DFT results

| crystal | space group | case | theory | remark | volume [Å³/atom] | experimental value |
|---|---|---|---|---|---|---|
| YPt₂B₂C | I4/mmm, #139 | -2% uniaxial deformation along [001] | r²SCAN+SOC | - | 13 | - |
| I | I4/mmm, #139 | P = 4 GPa | PBEsol+D3(BJ) | - | 30 | I (Cmce) at ambient pressure: volume = 42.63 Å³/atom (diffraction) |
| RbLiZnTe2 | I-4m2 | - | DFT (r2SCAN) | - | 30 | - |
| HgMgSe₂ | R3m, #160 | - | LAK | - | 29 | - |
| C₉H₅N | P1̄, #2 | P = 2 GPa | r²SCAN+rVV10 | - | 9 | C9H5N (P-1) at ambient pressure: volume = 11.57 Å³/atom (173 K, diffraction) |
| NbO | Pm3̄m, #221 | -0.75% uniaxial deformation along [111] | DFT (PBEsol) | - | 12 | unstrained NbO (Pm-3m): volume = 12.44 Å³/atom (diffraction) |
| Y₆CP₂S₃ | C2/m, #12 | - | DFT (r2SCAN) | - | 21 | - |
| CAl₄I₆O | R3m, #160 | - | HSE06+D3(BJ) | - | 33 | - |
| CoNi₄Al₅ | P3m1, #156 | P = 8 GPa | DFT (r2SCAN) | doubtful | 12 | - |
| NiAs-type AlAs | - | -1% uniaxial deformation along [0001] | GFN1-xTB (tight binding) | doubtful: it relaxed to a cell whose proportions differ from the given one's by over 8% | 17 | unstrained AlAs (F-43m): volume = 22.67 Å³/atom (diffraction) |
| V₂Co₃Ni₃ | Pmmm, #47 | - | DFT (PBEsol) | - | 11 | - |
| CdPb₄Se₅ | I4/mmm, #139 | - | hybrid DFT (HSE06) | - | 28 | - |